Calculated properties

[MACE-MPA-0 (machine-learned potential)] LaGa5Al2O12 (R3): E_form = -2.41 eV/atom
[SevenNet-0 (machine-learned potential)] rhombohedral InFeO₃ (R-3c): bulk modulus B = 133 GPa
[rev-vdW-DF2] orthorhombic Bi₂CoAlO₆ (Pmm2), (001) biaxial strain, ε = -0.8% (remark: not the ground state): cell length a = 3.652 Å, b = 7.323 Å, c = 4.729 Å, D_calc = 7.877 g/cm³, average nearest-neighbor distance ⟨dNN⟩ = 1.927 Å, minimum first-shell distance around Bi = 2.281 Å
[PBE+U] V5Fe4Zn3O16 (P-4m2): cell length a = 6.079 Å, c = 8.532 Å
[rev-vdW-DF2] Al2NP (P-6m2): E_form = -0.05 eV/atom
[DFT-PBEsol] hexagonal SiP₂O₇ (silicon diphosphate) (P6₃/m), (0001) biaxial strain, ε = +1%: cell length a = 4.786 Å, c = 12.02 Å, D_calc = 2.813 g/cm³, average nearest-neighbor distance ⟨dNN⟩ = 1.551 Å, minimum first-shell distance around O = 1.521 Å, longest O bond length in the first coordination shell = 1.569 Å; vs measured: unstrained SiP2O7 (AIII, monoclinic, P21/c): density = 3.046 g/cm³ (single crystal, X-ray density, X-ray diffraction)
[RPBE] hexagonal tricobalt nitride: theoretical band gap = 0.00 eV
[DFT-PBEsol] YCu2GaO4 (P-3m1), on the lattice of ScCu2GaO4: mean clamped-ion dielectric constant = 5.961, n_avg (long-wavelength limit, mean over directions) = 2.441
[Vashishta (force field)] tetragonal SiO₂ (silicon(IV) oxide) (P4₁2₁2), under 5 GPa pressure: average volume per atom = 11.4 Å³/atom; vs measured: SiO2 (P41212) at ambient pressure: volume = 14.36 Å³/atom (301 K, diffraction)
[TPSS] rhombohedral Hf₂Ti₂C₃N (R3m), under 3 GPa pressure: average DOS within approximately ±0.2 eV of the Fermi level = 0.180 states/eV per atom
[DFT-r2SCAN] MnTe (F-43m), at 3 GPa: maximum spin magnetic moment on a single atom = 4.460 μ_B; vs measured: MnTe (hexagonal NiAs type, P63/mmc) at ambient pressure: ordered moment = 4.8 μB (for Mn, neutron diffraction)
[DFT (LDA)] Ni (nickel): stiffness matrix element C12 = 205.2 GPa, stiffness matrix element C44 = 154.5 GPa, maximum spin magnetic moment on a single atom = 0.597 μ_B, Poisson's ratio νH in the Hill approximation = 0.306, polycrystalline longitudinal sound velocity = 6.424 km/s, transverse elastic wave velocity in the polycrystal = 3.395 km/s; vs measured: C12 = 147.3 GPa (cubic, single crystal, 298 K), C44 = 118.5 GPa (298 K), ordered moment = 0.6 μB (for Ni, reduced to saturation at 0 K), Poisson's ratio = 0.31 (293 K), longitudinal speed of sound = 5777 m/s (fcc, polycrystal), transverse speed of sound = 3 km/s (isotropic)
[DFT-PBEsol] rhombohedral Li₂TaNbO₆ (R3), uniaxial strain ε = -1.5% along [11-20]: energy relative to the unstrained structure = 1.542 meV/atom, σ (uniaxial, tension positive) = -2.822 GPa
[BLYP] rocksalt lithium chloride: average volume per atom = 17.8 Å³/atom; vs measured: volume = 17.00 Å³/atom (diffraction)
[vdW-DF-cx] monoclinic Na₂H₃CO₄F (P2₁/m) (remark: doubtful): harmonic average of the effective mass of holes over crystal directions = 5.735 m0
[PET-OMat-S+D3(BJ) (machine-learned potential)] HfSn2S6 (C2/m), at 1.5 GPa: average volume per atom = 21.4 Å³/atom